Task: estimate the HSE06 result for Ag2ZnGeTe4 in I-4, #82.
Answer: calculated min. direct gap 0.86 eV and calculated band gap in the presence of spin-orbit coupling 0.64 eV

Experimentally, AgAlTe2 (I-42d) has a band gap of 2.27 eV and a band gap of 2.27 eV (chalcopyrite, direct).
Q: What does B3LYP give for AgAlTe2 in I-42d, #122?
A: The calculated min. direct gap is 2.21 eV, the calculated band gap in the presence of spin-orbit coupling is 1.99 eV, the ρ is 4.99 g/cm3 and the ΔE vs. competing phases is -58 meV/atom.

Task: estimate the r²SCAN result for Ba2CaBi2 in Pnma.
Answer: calculated min. direct gap 0.52 eV and calculated band gap in the presence of spin-orbit coupling 0.24 eV

Q: What does HSE06 give for kesterite Ag2ZnSnTe4?
A: The calculated min. direct gap is 0.90 eV, the ρ is 5.83 g/cm3 and the ΔE vs. competing phases is -13 meV/atom.

Q: What does HSE06 give for ε-Zn(OH)2?
A: The calculated min. direct gap is 4.91 eV.

Experiment gives ZrO2 (monoclinic, P21/c) a smallest direct gap of 5.3 eV (electron energy loss spectroscopy). Experiment gives ZrO2 (phase not stated) a band gap of 5.68 eV. Experiment gives ZrO2 (α, monoclinic, P21/c) a density of 5.68 g/cm³ (293 K).
Task: estimate the HSE06 result for rutile-type ZrO2 in P42/mnm, #136.
Answer: calculated min. direct gap 5.28 eV, calculated band gap in the presence of spin-orbit coupling 5.24 eV, ρ 5.35 g/cm3 and ΔE vs. competing phases 51 meV/atom

Task: estimate the HSE06 result for KSnO2 in P-1, #2.
Answer: calculated min. direct gap 3.84 eV and calculated band gap in the presence of spin-orbit coupling 3.63 eV

Q: What does HSE06 give for ZrSnSe4 in P-3m1, #164?
A: The calculated min. direct gap is 1.79 eV, the ρ is 5.07 g/cm3 and the ΔE vs. competing phases is 0 meV/atom.

Q: What does r2SCAN+rVV10 give for ScMoO4 in P-1 (no spin)?
A: The calculated min. direct gap is 0.99 eV.

Task: estimate the B3LYP result for Cu2SiSeS2 in Imm2, #44.
Answer: calculated min. direct gap 1.61 eV, calculated band gap in the presence of spin-orbit coupling 1.58 eV, ρ 4.14 g/cm3 and ΔE vs. competing phases 7 meV/atom

Q: What does HSE06 give for Hg2CdS3 in Cc, #9?
A: The calculated min. direct gap is 0.95 eV.

Q: What does HSE06 give for La2ReO5 in I4/m, #87?
A: The calculated min. direct gap is 2.18 eV, the calculated band gap in the presence of spin-orbit coupling is 2.02 eV, the ρ is 7.55 g/cm3 and the ΔE vs. competing phases is -45 meV/atom.

Q: What does r2SCAN+U give for FeGa2O4 in Imma, #74?
A: The calculated min. direct gap is 0.73 eV and the calculated band gap in the presence of spin-orbit coupling is 0.73 eV.

Q: What does HSE06 give for Ca2TiSnO6 in P21/c?
A: The calculated min. direct gap is 4.96 eV and the calculated band gap in the presence of spin-orbit coupling is 4.84 eV.

In experiments on In0.75Al0.25P (alloy, P63mc), the band gap is 2.05 eV (nanostructure, 300 K, cathodoluminescence).
Q: What does HSE06 give for ordered In0.75Al0.25P in P-43m, #215?
A: The calculated min. direct gap is 2.01 eV.

Task: estimate the r²SCAN result for Al4GeS7 in Pmn21, #31.
Answer: calculated min. direct gap 3.07 eV